First-principles data

Crystal, Symmetry, Case, Method, Remark, Highest phonon wavenumber at q = 0 (without LO–TO splitting) [cm-1], measured
HfRuN₂, P4/mmm, -, DFT-PBEsol, without LO-TO splitting, 482, -
SiO₂, P6₂22, "(0001) biaxial strain, ε = +1.5%", Tersoff (force field), without LO-TO splitting, 1230, unstrained SiO2 (P42/mnm): highest zone-centre phonon 966.2 cm⁻¹ (Raman)
Cu2MnN2, P-3m1, -, DFT-PBEsol, without LO-TO splitting, 571, -
wurtzite SiC, -, "uniaxially strained by -1.5% along [112̄0], zero transverse strain", GFN1-xTB (tight binding), without LO-TO splitting, 723, "unstrained SiC (3-layer polytype, F-43m): highest zone-centre phonon 795 cm⁻¹ (Raman)"
tetragonal SiS₂, I4̄2d, -, revPBE+D3(BJ), doubtful: it relaxed to a cell whose proportions differ from the given one's by over 8%; without LO-TO splitting, 554, "SiS2 (bulk chain structure of edge-sharing tetrahedra, Ibam): highest zone-centre phonon 630 cm⁻¹ (Raman)"
ordered Ga₀.₂Al₀.₈As, Cm, -, GFN1-xTB (tight binding), without LO-TO splitting, 350, -
LuSiGeNbO₈, I4̄m2, -, DFT-r2SCAN, without LO-TO splitting, 1043, -
BN, Fmm2, at p = 2 GPa, DFT (LDA), without LO-TO splitting, 1404, "BN (hexagonal, P63/mmc) at ambient pressure: highest zone-centre phonon 1370 cm⁻¹ (Lorentz oscillator parameters from literature infrared data)"
zincblende AlP, F4̄3m, -, DFT-r2SCAN, without LO-TO splitting, 439, "zone-centre TO phonon 54.5 meV, or 440 cm⁻¹ (zincblende)"
AgBiO2, P4mm, -, SevenNet-l3i5+D3(BJ) (machine-learned potential), without LO-TO splitting, 390, -
InAlN2, Pmc21, "+2.4% biaxial strain in the (001) plane, other dimensions held", DFT-PBE, without LO-TO splitting, 658, -
PdAg₃, I4/mmm, -, EAM (force field), without LO-TO splitting, 186, -
tetragonal BaTiO3, P4mm, "+3% biaxial strain in the (100) plane, other dimensions held", SevenNet-0 (machine-learned potential), without LO-TO splitting, 654, "unstrained BaTiO3 (tetragonal perovskite, P4mm): highest zone-centre phonon 520 cm⁻¹ (powder, 300 K, Raman spectroscopy)"
normal spinel MgIn₂S₄, -, -, DFT-PBEsol, without LO-TO splitting, 346, -
CuAu-ordered GaAlAs2, P-4m2, "+2% biaxial strain in the (001) plane, other dimensions held", GFN1-xTB (tight binding), without LO-TO splitting, 306, -
SrCaZr₂O₆, Fm3̄m, -, DFT-PBEsol, without LO-TO splitting, 867, -
TiTaRu₂, P4/mmm, at p = 2 GPa, MACE-MPA-0 (machine-learned potential), without LO-TO splitting, 275, -
ordered In₀.₄Al₀.₆P, Imm2, "(100) biaxial strain, ε = -2%", DFT-PBEsol, without LO-TO splitting, 454, -
CuAg3O2, R-3m, -, MACE-MPA-0 (machine-learned potential), without LO-TO splitting, 581, -
In₂O, Pn3̄m, -, PET-OMAD-S (machine-learned potential), without LO-TO splitting, 326, -
4H-Ge, P63/mmc, -1% biaxial strain in the (0001) plane, DFT-PBEsol, without LO-TO splitting, 293, "Ge (Fd-3m): highest zone-centre phonon 300 cm⁻¹ (at room temperature, by Raman spectroscopy, on intrinsic Ge)"
Y2ScAlN4, P2/m, -, PET-MAD-S 1.6 (machine-learned potential), without LO-TO splitting, 653, -
Mo₂IrCu, Pmm2, -, PET-OMAD-S (machine-learned potential), without LO-TO splitting, 244, -
LaY₂AlO₆, P3m1, -, MACE-MPA-0 (machine-learned potential), without LO-TO splitting, 644, -